Simulation summary

hexagonal La₂O₂S by Slack's formula on r²SCAN's elastic constants -> lattice thermal conductivity at 300 K by Slack's formula 12.0 W/(m K); vs measured: thermal conductivity 0.05 W/(cm K) (hexagonal, single crystal)
ErTa₄C₅ in R3̄m, no. 166 by DFT (r2SCAN) -> bulk modulus 291 GPa
Ag₂PdCl₆ in R3̄, no. 148 by DFT (r2SCAN) -> mean electron effective mass 1.97 m_e
Pd₂CuAl₃ in P3̄m1, no. 164 by r²SCAN, from the optical spectrum -> plasma energy of the free electrons 6.93 eV
PdGe in P213 by DFT (r2SCAN) -> share of sunlight that a flat surface absorbs 36 %, plasmonic quality −ε1/ε2 at 633 nm 0.01, reflectance at 633 nm 61 %, transmittance of daylight through a film 10 nm thick 15 %, contrast of the reflectance between polarisations at 633 nm 0 points, mean ε2 of the transitions between bands from 800 to 2500 nm 53.2
VSiAs in I4/mmm, no. 139 by DFT (r2SCAN) -> volume 15 Å³/atom
HfNI in Pmmn, no. 59, start: r²SCAN by GW (G₀W₀@r²SCAN) -> theoretical band gap 3.3 eV
DySbOS₂ in Pmn2₁, no. 31 by DFT (r2SCAN) -> density 5.78 g/cm³, energy above competing phases 27 meV/atom
Na₄Cr₂O₈·3H₂O in Fdd2, no. 43 by DFT (r2SCAN) -> density 2.49 g/cm³, energy above competing phases -2 meV/atom, cohesive energy 4.13 eV/atom
Heusler Cu₂HfAl by DFT (r2SCAN) -> density 9.45 g/cm³, energy above competing phases 14 meV/atom, cohesive energy 4.79 eV/atom, states at Fermi level 0.28 per eV per atom
ZnP₄ in P2₁/c, no. 14 by r²SCAN+rVV10 -> density 3.47 g/cm³, energy above competing phases 37 meV/atom, cohesive energy 3.32 eV/atom
PaPtSn in F-43m by DFT (PBEsol) -> net magnetic moment 0.0 μB/atom
ScTaO₄ in I4₁md, no. 109 by DFT (PBEsol) -> electronic permittivity 5.27, lowest optical vibration at Γ 92 cm⁻¹, highest vibration at Γ, with the longitudinal shift 831 cm⁻¹, mean frequency of the polar vibrations 196 cm⁻¹
fluorite-type CuAl₂ by DFT (r2SCAN) -> volume 16 Å³/atom; vs measured: CuAl2 (I4/mcm): volume 14.96 Å³/atom (diffraction)
delta-NbN by r²SCAN+rVV10 -> net magnetic moment 0.0 μB/atom
GaPSe₃ in R3̄, no. 148 by HSE06+D3 -> formation energy -0.3 eV/atom
LiCaGe2 in Pnma by r²SCAN+rVV10 -> formation energy -0.6 eV/atom
LiTb₂CdPb₂ in P3m1, no. 156 by PBEsol, Reuss's bound at 300 K -> Reuss bulk modulus at 300 K by PBEsol 53.8 GPa
ZrCoAl in Cmcm, no. 63 by PBE, from the Fermi surface -> mean plasma frequency 3.18 eV
Zr₃Pt in Pm3̄n, no. 223, wavelength: 633, thickness: 10 by DFT (r2SCAN) -> chroma C* 1, share of sunlight that a flat surface absorbs 33 %, transmittance of daylight through a film 10 nm thick 14 %, width of the hyperbolic range of photon energy 0.00 eV, contrast of the reflectance between polarisations at 633 nm 0 points, mean absorption of a small sphere in water from 400 to 700 nm 13.1 μm² per μm³
K₂C₂O₄ in Cmmm, no. 65 by DFT (r2SCAN) -> volume 14 Å³/atom; vs measured: K2C2O4 (Pbam): volume 14.35 Å³/atom (diffraction)
Cs₂Se₂O₅ in C2/c, no. 15 by r²SCAN+rVV10 -> theoretical band gap 3.9 eV
LiAuGa in P6₃/mmc, no. 194 by DFT (PBEsol) -> mean linear thermal expansion at 300 K in the full quasi-harmonic approximation by PBEsol 24.8 10⁻⁶/K, share of the other modes' expansion at 300 K that stiffening modes cancel, by PBEsol 0.0 %, product of the bulk modulus at 0 K and the squared mean linear expansion at 300 K by PBEsol 32.7 J/(m³ K²)
InAlS₂ in I4/mcm, no. 140 by r²SCAN+rVV10 -> volume 22 Å³/atom